1. IrTe2 (C2/m), -1% biaxial strain in the (001) plane: DFT-r2SCAN DOS near E_F (about ±0.2 eV) 0.199 states/eV per atom, strain energy 3.113 meV per atom, mean biaxial stress (tension positive) -2.047 GPa
2. Mn6ZnSnC2 (manganese zinc tin carbide) (P4/mmm), uniaxial strain ∥ [100]: +3.6%: PW91 DOS near E_F (about ±0.2 eV) 0.918 states/eV per atom, spin polarization around the Fermi energy -35.14 %, max. atomic spin moment m_s 1.691 Bohr magnetons
3. VNbO4 (vanadium niobium oxide) (P-4m2): DFT-PBEsol DOS near E_F (about ±0.2 eV) 0.328 states/eV per atom, spin polarization around the Fermi energy 84.05 %, max. atomic spin moment m_s 1.701 Bohr magnetons
4. isoferroplatinum (Pt3Fe): revPBE (remark: not the ground state) DOS near E_F (about ±0.2 eV) 0.975 states/eV per atom, average band velocity magnitude at E_F 3.347 10⁵ m/s, spin polarization around the Fermi energy -31.97 %, max. atomic spin moment m_s 3.298 Bohr magnetons [experiment: ordered moment = 3.3 μB (Cu3Au type, for Fe, atomically ordered, neutron diffraction)]
5. Cu: DFT (LDA) DOS near E_F (about ±0.2 eV) 0.289 states/eV per atom, average band velocity magnitude at E_F 11.11 10⁵ m/s
6. AuBiS2 (gold bismuth sulfide) (P3m1), under an applied pressure of 6 GPa: DFT-PBE DOS near E_F (about ±0.2 eV) 0.291 states/eV per atom, average band velocity magnitude at E_F 4.347 10⁵ m/s
7. VCo3N (vanadium cobalt nitride) (Pm-3m): RPBE DOS near E_F (about ±0.2 eV) 1.009 states/eV per atom, spin polarization around the Fermi energy 35.89 %, max. atomic spin moment m_s 1.395 Bohr magnetons
8. FeNiB (iron nickel boride) (Ima2), under an applied pressure of 8 GPa: DFT (LDA) DOS near E_F (about ±0.2 eV) 0.834 states/eV per atom, spin polarization around the Fermi energy -33.29 %, max. atomic spin moment m_s 1.474 Bohr magnetons
9. Nb, under an applied pressure of 6 GPa: DFT-PBEsol DOS near E_F (about ±0.2 eV) 1.440 states/eV per atom, average band velocity magnitude at E_F 5.876 10⁵ m/s, orientationally averaged unscreened plasma frequency 9.692 eV, direction-averaged ρλ 3.742 10⁻¹⁶ Ω m² [experiment: Nb (Im-3m) at ambient pressure: plasma energy = 7.21 eV (from infrared Drude fit, optical), product of resistivity and mean free path = 3.72 10⁻¹⁶ Ω m² (the material constant of Mayadas et al.)]
10. δ1-MoN: PBE+D2 DOS near E_F (about ±0.2 eV) 0.535 states/eV per atom, average band velocity magnitude at E_F 6.366 10⁵ m/s, relative energy E_rel (reference: P63mc structure) 110.0 meV per atom
11. RuCoAl intermetallic (I4mm): LAK DOS near E_F (about ±0.2 eV) 0.602 states/eV per atom, average band velocity magnitude at E_F 3.658 10⁵ m/s, spin polarization around the Fermi energy -46.22 %, max. atomic spin moment m_s 1.878 Bohr magnetons
12. ScP2S4Br (P4/mmm): DFT-r2SCAN DOS near E_F (about ±0.2 eV) 0.262 states/eV per atom
13. beta-WB (Cmcm), +0.75% uniaxial strain along [001]: DFT-PBE DOS near E_F (about ±0.2 eV) 0.405 states/eV per atom, average band velocity magnitude at E_F 6.572 10⁵ m/s, strain energy 0.655 meV per atom, tension-positive uniaxial stress 2.934 GPa
14. RuCoAl2 intermetallic (P4/mmm): DFT-PBEsol DOS near E_F (about ±0.2 eV) 0.548 states/eV per atom, average band velocity magnitude at E_F 3.992 10⁵ m/s, G_Hill 117.9 GPa, polycrystalline Young's modulus (Hill) 296.6 GPa, C11 323.7 GPa, C12 137.2 GPa
15. W7Mo intermetallic (C2/m), uniaxial strain ∥ [010]: -1.6%: DFT-PBE DOS near E_F (about ±0.2 eV) 0.480 states/eV per atom, strain energy 4.758 meV per atom, tension-positive uniaxial stress -6.035 GPa
16. rock-salt LuTe (Fm-3m): r2SCAN+SOC DOS near E_F (about ±0.2 eV) 0.488 states/eV per atom, average band velocity magnitude at E_F 8.773 10⁵ m/s
17. In4NPAs2 (R3m): DFT-PBEsol DOS near E_F (about ±0.2 eV) 0.092 states/eV per atom
18. TiCrCSi (R3m), under an applied pressure of 6 GPa: DFT-PBE DOS near E_F (about ±0.2 eV) 0.933 states/eV per atom, average band velocity magnitude at E_F 2.337 10⁵ m/s
19. AuAgGa2 (Fm-3m): DFT-PBEsol DOS near E_F (about ±0.2 eV) 0.378 states/eV per atom, average band velocity magnitude at E_F 11.19 10⁵ m/s
20. InLiO (indium lithium oxide) (P4/mmm): DFT (LDA) (remark: doubtful) DOS near E_F (about ±0.2 eV) 0.165 states/eV per atom
21. hexagonal diamond Sn: PBE+D3(BJ) (remark: doubtful) DOS near E_F (about ±0.2 eV) 0.048 states/eV per atom
22. Ru3Al4 (Cm), on the lattice of Co3Al4: WC DOS near E_F (about ±0.2 eV) 0.498 states/eV per atom
23. SnC (tin carbide) (P3m1): DFT (LDA) DOS near E_F (about ±0.2 eV) 0.222 states/eV per atom
24. Hf2Si2PI (P4mm): DFT-PBEsol (remark: doubtful) DOS near E_F (about ±0.2 eV) 0.180 states/eV per atom